We ran DFT-LDA on SrIr2B2 (Fddd, No. 70) and found that its DOS near EF (about ±0.2 eV) is 0.178 states/eV per atom.

When L12-ordered Fe3Pt is calculated with MVS, the DOS near EF (about ±0.2 eV) is 0.997 states/eV per atom, the average vF is 2.960 10⁵ m/s, the spin polarization near the Fermi level is -70.88 % and the largest atomic spin magnetic moment is 3.029 μB. In the lab, it shows an ordered moment of 2.7 μB (for Fe).

When Ni2B (I4/mcm, No. 140) is calculated with HSEsol, the DOS near EF (about ±0.2 eV) is 0.371 states/eV per atom.

When Cd3SbBr3 (Pm-3m, No. 221) (-2.4% biaxial strain parallel to (111)) is calculated with r2SCAN meta-GGA, the DOS near EF (about ±0.2 eV) is 0.119 states/eV per atom, the strain energy is 7.395 meV atom⁻¹ and the mean in-plane normal stress in the tension-positive convention is -1.643 GPa.

We ran HISS on FeCo3Pd (Imm2, No. 44) and found that its DOS near EF (about ±0.2 eV) is 0.326 states/eV per atom, its spin polarization near the Fermi level is -44.17 % and its largest atomic spin magnetic moment is 3.346 μB.

We ran DFT (PBEsol) on MnCo2Ni (I-4m2, No. 119) and found that its DOS near EF (about ±0.2 eV) is 1.400 states/eV per atom, its average vF is 1.903 10⁵ m/s, its spin polarization near the Fermi level is 29.91 % and its largest atomic spin magnetic moment is 1.811 μB.

We ran DFT (PBEsol) on Y2Mn2Ga2C (C2/m, No. 12) and found that its DOS near EF (about ±0.2 eV) is 0.598 states/eV per atom, its spin polarization near the Fermi level is 6.95 % and its largest atomic spin magnetic moment is 0.599 μB.

When Au2CuSn4 (R-3m, No. 166) (fixed Au2AgSn4 cell) is calculated with MS-PBEl, the DOS near EF (about ±0.2 eV) is 0.415 states/eV per atom.

We ran optB88-vdW on Ru3Al2B2 (Cmmm, No. 65) and found that its DOS near EF (about ±0.2 eV) is 0.408 states/eV per atom.

We ran HSE06 hybrid DFT on Mn3Fe2Co2 (R3m, No. 160) and found that its DOS near EF (about ±0.2 eV) is 0.832 states/eV per atom.

We ran r2SCAN meta-GGA on ordered Hf0.2Zr0.8N (I4/mmm, No. 139) (+0.75% biaxial strain parallel to (110)) and found that its DOS near EF (about ±0.2 eV) is 0.321 states/eV per atom, its strain energy is 2.428 meV atom⁻¹ and its mean in-plane normal stress in the tension-positive convention is 4.541 GPa.

We ran r2SCAN meta-GGA on MoRuCo (P63/mmc, No. 194) (+1.5% uniaxial strain parallel to [1-100]) and found that its DOS near EF (about ±0.2 eV) is 0.597 states/eV per atom, its strain energy is 3.485 meV atom⁻¹ and its uniaxial tensile stress (negative in compression) is 5.918 GPa.

We ran r2SCAN+SOC on TiMoInC (P63mc) and found that its DOS near EF (about ±0.2 eV) is 0.396 states/eV per atom.

We ran WC on WMn2Zn (P4/mmm, No. 123) and found that its DOS near EF (about ±0.2 eV) is 0.898 states/eV per atom, its average vF is 1.609 10⁵ m/s, its spin polarization near the Fermi level is -71.10 % and its largest atomic spin magnetic moment is 1.056 μB.

We ran DFT (PBEsol) on FeCo2Ge4 (C2/m) and found that its DOS near EF (about ±0.2 eV) is 0.535 states/eV per atom, its spin polarization near the Fermi level is -25.49 % and its largest atomic spin magnetic moment is 0.346 μB.

We ran DFT (PBEsol) on Sc3RhNi2Ge3 (Amm2) (+2.25% shear strain between [001] and [010]) and found that its DOS near EF (about ±0.2 eV) is 0.499 states/eV per atom, its strain energy is 1.938 meV atom⁻¹ and its tangential stress is 1.790 GPa.

We ran DFT (PBEsol) on WSi4C5 (P3m1, No. 156) and found that its DOS near EF (about ±0.2 eV) is 0.176 states/eV per atom.

When Hf5In2Sn (I4/mmm) is calculated with MS2, the DOS near EF (about ±0.2 eV) is 0.785 states/eV per atom.

We ran r2SCAN meta-GGA on WSi3C4 (R3m, No. 160) and found that its DOS near EF (about ±0.2 eV) is 0.205 states/eV per atom.

We ran optB88-vdW on RhInCu2 (Pmm2, No. 25) and found that its DOS near EF (about ±0.2 eV) is 0.453 states/eV per atom.

We ran r2SCAN meta-GGA on Ti2C (P-3m1, No. 164) (fixed Zr2C cell) and found that its DOS near EF (about ±0.2 eV) is 0.973 states/eV per atom and its average vF is 2.172 10⁵ m/s.

We ran DFT (PBEsol) on CaNiN (P4/mmm, No. 123) (uniaxially strained by +1.6% along [001], zero transverse strain) and found that its DOS near EF (about ±0.2 eV) is 0.528 states/eV per atom, its average vF is 4.321 10⁵ m/s, its strain energy is 5.737 meV atom⁻¹ and its uniaxial tensile stress (negative in compression) is 7.752 GPa.

We ran WC on Mg2Ni2Si3 (C2/m) (at 8 GPa) and found that its DOS near EF (about ±0.2 eV) is 0.282 states/eV per atom.

We ran SCAN+rVV10 on Ba3Si4 (Immm, No. 71) (fixed Ba3Ge4 cell) and found that its DOS near EF (about ±0.2 eV) is 0.512 states/eV per atom.